Calculated properties

[r2SCAN+rVV10] Zr4CdTl [#141]: volume per atom = 22 Å³/atom
[DFT (r2SCAN)] PuRu2Si2 [#139]: volume per atom = 17 Å³/atom
[DFT (r2SCAN)] HfNi2B2 [I4/mmm]: volume per atom = 10 Å³/atom
[DFT (PBE)] Li2LaTe2 [#139]: volume per atom = 25 Å³/atom
[r2SCAN+U] MnTiCl5 [#13]: volume per atom = 25 Å³/atom
[DFT (r2SCAN)] Na2SiAs2 [#72]: volume per atom = 24 Å³/atom
[r2SCAN+rVV10] PbThF6 [#174]: volume per atom = 16 Å³/atom
[r2SCAN+U] Ac2NiVO6 [R-3]: volume per atom = 12 Å³/atom
[r2SCAN+D4] PtGaI7 [#2]: volume per atom = 39 Å³/atom
[DFT (r2SCAN)] Ba4Cd3O4S3 [#186]: volume per atom = 24 Å³/atom
[r2SCAN+rVV10] TlInSnTe4 [#82]: volume per atom = 37 Å³/atom
[r2SCAN+rVV10] CsAgP2 [#12]: volume per atom = 28 Å³/atom
[DFT (r2SCAN)] NaMnF4 [#14]: volume per atom = 12 Å³/atom [expt.: volume = 12.78 Å³/atom (diffraction)]
[r2SCAN+U] BaPbLaFeO6 [#2]: volume per atom = 14 Å³/atom
[DFT (r2SCAN)] LaMnGeO [#129]: volume per atom = 19 Å³/atom
[DFT (r2SCAN)] Na2Ca6O7 [#164]: volume per atom = 15 Å³/atom